Calculated properties

PET-OMat-S (machine-learned potential) predicts that Ta2NbN3 (Pmm2) has a lowest optical phonon at the zone centre (negative if imaginary) of 105.2 cm⁻¹.

PBEsol gives VP₂O₇ (P2₁/c, monoclinic) ((001) plane strained biaxially by -0.8%) (remark: doubtful) a density of states within about 0.4 eV of the Fermi level of 0.306 states/eV per atom and a spin polarisation near the Fermi level of 99.61 %.

LDA gives InGa₇Te₃Se₅ (P3m1, trigonal) an energy of formation of -0.44 eV per atom.

PBE gives Si2GeO6 (C222) (at 10 GPa) (remark: doubtful) a hole mass (harmonic mean over directions) of 2.406 m_e.

PBEsol predicts that Rb₅Hg₃ (P3m1, trigonal) (remark: doubtful: it includes the strain energy of another functional's geometry) has an energy of formation of -0.07 eV per atom.

PBE predicts that tausonite (SrTiO₃) (uniaxial [110] strain of +2.4%, laterally clamped) has a calculated smallest direct gap of 2.119 eV. When unstrained SrTiO3 (perovskite, Pm-3m) is measured, the smallest direct gap is 3.75 eV (ellipsometry).

LDA predicts that NbTaP2 (P-6m2) (-3% uniaxial strain along [1-100]) has a density of states within about 0.2 eV of the Fermi level of 0.173 states/eV per atom and a mean Fermi velocity of 3.416 10⁵ m/s.

PBE gives IrCu2NiAl4 (Pmm2) (remark: doubtful: it includes the strain energy of another functional's geometry) an energy of formation of -0.49 eV per atom.

SevenNet-0 (machine-learned potential) predicts that zinc-blende SiGe (F-43m) (+1.5% biaxial strain in the (001) plane) has a lowest optical phonon at the zone centre (negative if imaginary) of 326.7 cm⁻¹.

LDA predicts that ReMo₃S₈ (P-6m2, hexagonal) has a net moment of 0.00 μB per atom.

PBE predicts that GeSi3O8 (Cmmm) (+3% biaxial strain in the (010) plane) has an energy relative to the unstrained cell of 32.90 meV/atom and a mean in-plane stress, positive in tension of 19.50 GPa.

PET-OMat-S (machine-learned potential) predicts that Cu₃AsS₄ (P-43m, cubic) has a volume of 23.5 Å³ per atom. When Cu3AsS4 (Pmn21) is measured, the volume is 18.46 Å³/atom (diffraction).

PBE0@PBE gives CsPbBr₃ (Pm-3m, cubic) (cell parameters taken from CsPbI₃) a calculated band gap of 3.62 eV.

GW (G0W0 from PBE) gives AlN (P6₃/mmc, hexagonal) (uniaxial [11-20] strain of +1.5%, laterally clamped) a calculated smallest direct gap of 6.521 eV. In experiments on AlN (F-43m), the smallest direct gap is 5.93 eV (film, spectroscopic ellipsometry).

SevenNet-0 (machine-learned potential) gives CdHfSi₂O₇ (C2, monoclinic) a shear modulus (Hill average) of 55.50 GPa, a Young's modulus (Hill average) of 147.9 GPa, a Poisson's ratio (Hill average) of 0.333, a longitudinal speed of sound in a polycrystal of 6.333 km/s, a transverse speed of sound in a polycrystal of 3.171 km/s and an elastic Debye temperature of 455.7 K.

GFN1-xTB (tight binding) predicts that Al₄P₃Sb (Amm2, orthorhombic) has an elastic Debye temperature of 384.1 K.

PBE+D3(BJ) predicts that a freestanding sheet of Sn₃GeSSe₇ (under an in-plane biaxial strain of +2%) (remark: doubtful) has a mean electron mass of 0.35 electron masses.

SevenNet-l3i5 (machine-learned potential) predicts that Ca₂FeTeO₆ (Fm-3m, cubic) has a lowest optical phonon at the zone centre (negative if imaginary) of -232.6 cm⁻¹.

optB86b-vdW gives MnCoNi₆ (P4/mmm, tetragonal) (-1.5% uniaxial strain parallel to [001]) a density of states within about 0.2 eV of the Fermi level of 1.207 states/eV per atom, a spin polarisation near the Fermi level of -64.71 % and a largest spin moment on one atom of 3.323 μB.

PBE gives CdZnSeTe (R3m, rhombohedral) ((0001) plane strained biaxially by -1.6%) (remark: without LO-TO splitting) a top optical phonon of 198 cm⁻¹.

PBE gives Ag₂PbSnTe₄ (I-4, tetragonal) ((001) plane strained biaxially by +0.8%) a volume of 38.6 Å³ per atom.

PBEsol gives FeCoB₂ (Amm2, orthorhombic) a density of 7.351 g/cm³, a mean distance to the nearest neighbour of 1.959 Å, a lattice constant a of 3.001 Å, a lattice constant b of 2.830 Å, a lattice constant c of 7.256 Å and a mean distance from the Co site to its 7 nearest neighbours of 2.103 Å.

SevenNet-0 (machine-learned potential) gives Al₂YN₃ (Immm, orthorhombic) a volume of 10.9 Å³ per atom.

rev-vdW-DF2 gives SnZnS₂ (R3m, rhombohedral) ((0001) plane strained biaxially by +2.4%) a calculated band gap of 0.80 eV.